BEEF-vdW predicts that Sr3Al2SnGe [Imm2, no. 44] (remark: doubtful: it includes the strain energy of another functional's geometry) has an E_f of -0.49 eV per atom. HSE predicts that FeNiTi2O6 [R3] has a net magnetic moment μ of 0.60 μB/atom. r²SCAN gives ordered Ba0.5Ca0.5IrO4 [C2, no. 5] an electronic density of states near the Fermi level (within about 0.4 eV) of 0.432 states/eV per atom, a spin polarization near the Fermi level of 67.54 % and a highest spin moment of any atom of 0.551 μ_B. PET-OMat-S (machine-learned potential) gives K2LaReN4 [I-4, no. 82] (remark: doubtful: it relaxed to a cell whose proportions differ from the given one's by over 8%) a bulk modulus K of 41 GPa. GLLB-SC gives SrSnO3 [Imma] (+3.6% uniaxial strain along [010]) (remark: doubtful) a harmonic mean of the directional hole effective masses of 2.047 m_e. r²SCAN gives RuIrNi3Al5 [P4mm] (+1% biaxial strain in the (001) plane) a cell volume per atom of 12.5 Å³ per atom. HSE predicts that HfZrIr6B [F-43m, no. 216] (+3% (001) biaxial strain) has a computed electronic band gap of 0.00 eV. vdW-DF-cx predicts that Sb4S3 [R-3m] (remark: doubtful: it includes the strain energy of another functional's geometry) has an E_f of -0.22 eV per atom. PET-OMat-S (machine-learned potential) gives HfTi2Pt4Sb4 [Aem2, no. 39] a cell volume per atom of 22.3 Å³ per atom. PBE0 predicts that Sn3Mg2Se2Te3 [Immm] (+1.5% biaxial strain in the (001) plane) has a computed electronic band gap of 1.29 eV. MACE-MPA-0 (machine-learned potential) predicts that ScCo2Sn [Pm-3m, no. 221] has an E_f of -0.26 eV per atom. GGA-PBEsol gives Mn4FePtNi4 [P4mm, no. 99] (+0.8% (001) biaxial strain) a net magnetic moment μ of 1.93 μB/atom. MS-PBEl gives ordered Zr0.5Ti0.5Pd [P4/mmm, no. 123] (-1.5% (001) biaxial strain) a cell volume per atom of 16.8 Å³ per atom. GGA-PBEsol predicts that Y3Rh2PdIn3 [P-62m, no. 189] has an E_f of -0.79 eV per atom. GGA-PBEsol predicts that uranium nitride chloride (UNCl) [P4/nmm, no. 129] (+2% uniaxial deformation along [001]) has a net magnetic moment μ of 0.67 μB/atom. r²SCAN predicts that C40 TiSi2 [P6222] has a cell volume per atom of 14.0 Å³ per atom. As measured, TiSi2 (Fddd) has a volume of 14.14 Å³/atom (diffraction).